Compound & Symmetry & Case & expt. & Theory & Remark & Result \\
\hline
Nb$_{5}$S$_{8}$ & C2/m, monoclinic & sheet, 2-layer stack & - & PBE+D3(BJ) & - & DOS within ~0.2 eV of E$_{F}$ 0.336 states/eV per atom \\
R-MnO$_{2}$ & - & - & MnO2 (P42/mnm): ordered moment 2.34 μB (for Mn) & PW91 & not the ground state & largest on-site spin moment 2.741 μ_B \\
Na3As-type Rb$_{3}$As & - & (0001) face, 16.3 Å thick & - & r2SCAN meta-GGA & - & conduction band minimum below the vacuum level 1.7 eV \\
WVO$_{4}$ & Cmmm, orthorhombic & (0 1 0) face, 13.7 Å thick & - & DFT (PBE) & - & net magnetic moment μ 0.4 μB/atom \\
corundum-type In2O3 & R-3c & - & formation enthalpy -925.92 kJ/mol (α, 298 K) & r2SCAN meta-GGA & doubtful: it includes the strain energy of another functional's geometry & formation enthalpy -1.9 eV/atom \\
SiP & - & substitutional arsenic impurity at the phosphorus site (AsP) (site 2 of 3) in a sheet, 1/18 substitution & - & DFT (PBE) & doubtful & IP 5.8 eV \\
TaNbO5 & Pm & neutral Nb vacancy, 28-atom cell & - & LAK & doubtful: the moment doesn't fit the electron count, so bands are partly filled on this k-mesh & calculated largest energy gap near the Fermi level 1.789 eV; calculated energy gap between occupied and unoccupied states 0.000 eV \\
ilmenite-type NiTiO$_{3}$ & - & - & ordered moment 2.25 μB (ilmenite, for Ni) & mBJ & - & largest on-site spin moment 1.763 μ_B \\